First-principles data

HoFe2Sn2 (I4/mmm) by r2SCAN => D(E) averaged from about 0.2 eV below to about 0.2 eV above EF 0.887 states/eV per atom, spin polarization near EF -62.40 %, maximum local spin moment 3.858 μ_B
PtCu4 (R-3m) by r2SCAN => atomic volume 12.5 Å³/atom
Ge2SeTe (R-3m) by PBE => atomic volume 24.9 Å³/atom
PtSSe (P-3m1, #164), P-3m1 order with 12% unlike pairs by PBE+D3(BJ) => E_f -0.41 eV per atom
Ru5Pt3 (P-6m2, #187), +1.6% biaxial strain in the (0001) plane by r2SCAN => cell parameter a 2.769 Å, cell parameter along the c axis 17.50 Å, theoretical density 15.58 g/cc, nearest-neighbor distance averaged over all atoms 2.659 Å, minimum distance from Pt to its nearest neighbors 2.731 Å, first-shell Pt bond distance (max.) 2.857 Å
Lu2GaYO6 (P-6m2, #187) by PBEsol (remark: doubtful: it includes the strain energy of another functional's geometry) => E_f -3.26 eV per atom
In2Ga2As3P (P3m1, #156) by r2SCAN => atomic volume 24.9 Å³/atom
Fe2Pt3Ni3 (P4mm, #99), +0.75% biaxial strain in the (001) plane by MACE-MPA-0 (machine-learned potential) => strain energy Es 1.261 meV per atom, mean in-plane stress (negative in compression) 1.996 GPa
NiAs-type MnSe, -0.5% uniaxial strain along [1-100] by PET-OMat-S (machine-learned potential) => atomic volume 19.1 Å³/atom; vs observed: unstrained MnSe (P63mc): volume 24.70 Å³/atom (diffraction)
CoNiO2 (R-3m, #166) by LDA => magnetic moment 0.25 μB/atom
AgInI4 (R-3m, #166) by optB88-vdW => atomic volume 35.8 Å³/atom
InGaAlP3 (Cm, #8) by HSE06@PBE => theoretical Eg^dir 2.410 eV
YLuSe2F2 (R-3m), -1.6% biaxial strain in the (0001) plane by r2SCAN+D3(BJ) => conduction-band effective mass 0.49 mₑ
CuMnSb (I-4m2, #119), -4.5% uniaxial strain along [100] by PBEsol => D(E) averaged from about 0.4 eV below to about 0.4 eV above EF 0.427 states/eV per atom, maximum local spin moment 3.810 μ_B, strain energy Es 11.06 meV per atom, uniaxial normal stress (compression negative) -3.841 GPa; vs observed: unstrained CuMnSb (cubic, F-43m): ordered moment 3.9 μB (for Mn, 4.2 K)
Nd2CuS4 (I4/mmm, #139) by PBEsol => atomic volume 20.1 Å³/atom
MoRhNi2 (P3m1, #156) by SevenNet-0 (machine-learned potential) => bulk modulus 265 GPa
InGaTe2 (P-6m2, #187) by HSE06@PBE => theoretical bandgap 0.59 eV
NbMoV2Se8 (Pmmm) by WC => theoretical bandgap 0.00 eV
Fe3Ge (Pm-3m, #221) by r2SCAN (remark: doubtful: it includes the strain energy of another functional's geometry) => E_f -0.07 eV per atom
Ga2Al3BN6 (P3m1, #156) by MACE-MPA-0 (machine-learned potential) => atomic volume 10.2 Å³/atom
nickeline (NiAs) (P63/mmc, #194), +2.25% uniaxial strain along [11-20], other dimensions held by PBE => theoretical bandgap 0.00 eV; vs observed: unstrained NiAs (niccolite, P63/mmc): band gap 0 eV (metallic, no gap)
MnPbF6 (P4/mmm, #123) by PBE+D3(BJ) => atomic volume 18.8 Å³/atom
SrSnNCl (R3m, #160) by PBEsol => atomic volume 22.1 Å³/atom
cinnabar HgTe by PET-OMat-S (machine-learned potential) => Hill shear modulus 8.29 GPa, polycrystalline Young's modulus (Hill) 20.07 GPa, elastic modulus C11 20.46 GPa, elastic modulus C12 2.24 GPa, elastic modulus C13 8.48 GPa, elastic modulus C33 29.19 GPa; vs observed: HgTe (F-43m): shear modulus 14.7 GPa, Young's modulus 39.4 GPa (290 K, Hill average from single-crystal stiffnesses)